First-principles data

In experiments on unstrained NbRu (P4/mmm), the volume is 15.21 Å³/atom (diffraction).
Q: What does SevenNet-0 (machine-learned potential) give for beta′-NbRu (under uniaxial strain of +0.5% in the [110] direction)?
A: The V/N is 16 Å³/atom.

Task: estimate the PBE result for monoclinic WTi2SnS8 (C2/m, No. 12).
Answer: V/N 21 Å³/atom

Q: What does LDA give for monoclinic CdN4 (C2/m, No. 12)?
A: The V/N is 11 Å³/atom.

Q: What does PBE+U give for Ag4MnNi3O8 (R-3m)?
A: The V/N is 11 Å³/atom.

Task: estimate the PET-MAD-S 1.6 (machine-learned potential) result for tetragonal Ge2Si (I-4m2, No. 119) (biaxially strained by -2% in the (110) plane).
Answer: V/N 21 Å³/atom

As measured, unstrained Cs2AgTaS4 (Fddd) has a volume of 32.40 Å³/atom (diffraction).
Q: What does PBEsol give for orthorhombic Cs2AgTaS4 (Fddd, No. 70) (under uniaxial strain of +3% in the [100] direction)?
A: The V/N is 32 Å³/atom.

Q: What does PBEsol give for TaV3O8 (Cmmm) (+0.8% biaxial strain in the (100) plane)?
A: The V/N is 10 Å³/atom.

Task: estimate the PET-OMAD-S (machine-learned potential) result for hexagonal Hg3Li (P6_3/mmc, No. 194).
Answer: V/N 20 Å³/atom

Experiment gives ZrO2 (Fm-3m) a volume of 11.34 Å³/atom (diffraction).
Task: estimate the SCAN result for cubic ZrO2 (Fm-3m).
Answer: V/N 11 Å³/atom

Task: estimate the MACE-MPA-0 (machine-learned potential) result for monoclinic In3GaAs4 (Cm, No. 8).
Answer: V/N 28 Å³/atom

Q: What does vdW-DF-cx give for Mo2S3Se (P3m1)?
A: The V/N is 18 Å³/atom.

Task: estimate the SevenNet-l3i5 (machine-learned potential) result for hexagonal Zr2Fe3Ga (P6_3/mmc, No. 194) (biaxially strained by +0.8% in the (10-10) plane).
Answer: V/N 15 Å³/atom

Task: estimate the PBE result for rhombohedral Li2CdMn3O8 (R-3m, No. 166) (biaxially strained by +1.5% in the (11-20) plane).
Answer: V/N 12 Å³/atom

Experiment gives Ag (P63/mmc) a volume of 17.81 Å³/atom (diffraction).
Q: What does EAM (force field) give for hcp Ag (P63/mmc)?
A: The V/N is 17 Å³/atom.

When NbGa3 (I4/mmm) at ambient pressure is measured, the volume is 15.69 Å³/atom (diffraction).
Task: estimate the PBE result for NbGa3 (I4/mmm) (at 15 GPa).
Answer: V/N 15 Å³/atom

Q: What does PET-MAD-S 1.6+D3(BJ) (machine-learned potential) give for tetragonal hydrogen (I4/mmm, No. 139) (under uniaxial strain of -2.4% in the [001] direction)?
A: The V/N is 14 Å³/atom.

Q: What does PET-OMat-S (machine-learned potential) give for orthorhombic MnCoPtNi5 (Pmmm, No. 47)?
A: The V/N is 12 Å³/atom.

Q: What does vdW-DF give for monoclinic WMo3S3Te5 (Pm, No. 6) (under 3 GPa pressure)?
A: The V/N is 24 Å³/atom.

Q: What does rigid-ion Morse (force field) give for trigonal SnSi3O8 (P3, No. 143)?
A: The V/N is 18 Å³/atom.

Q: What does r2SCAN give for rhombohedral B4NPSb2 (R3m, No. 160) (under 1 GPa pressure)?
A: The V/N is 14 Å³/atom.

In the lab, PbSe (Fm-3m) shows a volume of 28.71 Å³/atom (diffraction).
Task: estimate the rev-vdW-DF2 result for orthorhombic lead selenide (Cmcm, No. 63).
Answer: V/N 29 Å³/atom

Q: What does PBE give for V2GeSn (P3m1)?
A: The V/N is 20 Å³/atom.

Task: estimate the rigid-ion Morse (force field) result for trigonal GeTiO4 (P-3m1, No. 164) (P-3m1 ordering, 62% unlike pairs).
Answer: V/N 22 Å³/atom

Q: What does PET-MAD-S 1.6 (machine-learned potential) give for orthorhombic HfTiN2 (Pmmn, No. 59)?
A: The V/N is 11 Å³/atom.

Q: What does PBEsol give for tetragonal Li2AlInTe4 (I-4, No. 82)?
A: The V/N is 31 Å³/atom.

Q: What does SevenNet-l3i5 (machine-learned potential) give for orthorhombic Al4TeSeP2 (Fmm2, No. 42)?
A: The V/N is 22 Å³/atom.

Measurements on SrSnO3 (Pnma) find a volume of 13.07 Å³/atom (diffraction).
Task: estimate the rigid-ion Morse (force field) result for tetragonal strontium stannate (I4/mcm, No. 140).
Answer: V/N 13 Å³/atom

Task: estimate the LDA result for tetragonal Ge3Sn (P-4m2, No. 115) (biaxially strained by -1% in the (100) plane).
Answer: V/N 25 Å³/atom

Task: estimate the rev-vdW-DF2 result for orthorhombic SnGeSSe (Pmc2_1, No. 26) (under uniaxial strain of +0.5% in the [001] direction).
Answer: V/N 24 Å³/atom

Task: estimate the r2SCAN result for MgZn2SeTe2 (P3m1).
Answer: V/N 28 Å³/atom

Task: estimate the PBE result for ZnAl2ZrN4 (Pm).
Answer: V/N 12 Å³/atom

Task: estimate the PBEsol result for SnS2 (I4/m) (+0.75% uniaxial strain along [001]).
Answer: V/N 27 Å³/atom